Simulation summary

Task: estimate the PBEsol result for Ta2TiSi6 (C222, No. 21).
Answer: formation energy -0.63 eV atom⁻¹

Task: estimate the revTPSS result for Ta3W2Ru5 (P4/mmm, No. 123) (remark: doubtful: it includes the strain energy of another functional's geometry).
Answer: formation energy -0.09 eV atom⁻¹

Task: estimate the r2SCAN+D3(BJ) result for InGa5Te6 (Cm).
Answer: formation energy -0.41 eV atom⁻¹

Task: estimate the PBE+U result for Ni3Bi4O6F6 (I-43m, No. 217).
Answer: formation energy -2.00 eV atom⁻¹

Task: estimate the MS2 result for Ag3PS3 (R3c, No. 161) (remark: doubtful: it includes the strain energy of another functional's geometry).
Answer: formation energy -0.04 eV atom⁻¹

Task: estimate the PBEsol result for ordered Ge0.75Si0.25 (P3m1, No. 156).
Answer: formation energy 0.03 eV atom⁻¹

Task: estimate the r2SCAN+D3(BJ) result for W3MoS8 (P-6m2).
Answer: formation energy -1.02 eV atom⁻¹

Task: estimate the SevenNet-l3i5 (machine-learned potential) result for ferroelectric LiNbO3 (R3c) (started as Cc).
Answer: formation energy -2.48 eV atom⁻¹
When it is measured, the formation enthalpy is -1342 kJ/mol (rhombohedral, powder, 298 K, oxide melt solution calorimetry with thermochemical cycle).

Q: What does vdW-DF-cx give for Mn3Ni3Ge2 (Amm2, No. 38) (remark: doubtful: it includes the strain energy of another functional's geometry)?
A: The formation energy is -0.10 eV atom⁻¹.

Task: estimate the PBE+D3(BJ) result for NaPF4 (Cmcm, No. 63).
Answer: formation energy -2.46 eV atom⁻¹

Task: estimate the PBE result for Ge2AlTaO6 (Fm-3m, No. 225) (remark: doubtful: it includes the strain energy of another functional's geometry).
Answer: formation energy -1.89 eV atom⁻¹

Q: What does optB88-vdW give for CdI2-type hafnium diselenide?
A: The formation energy is -1.43 eV atom⁻¹.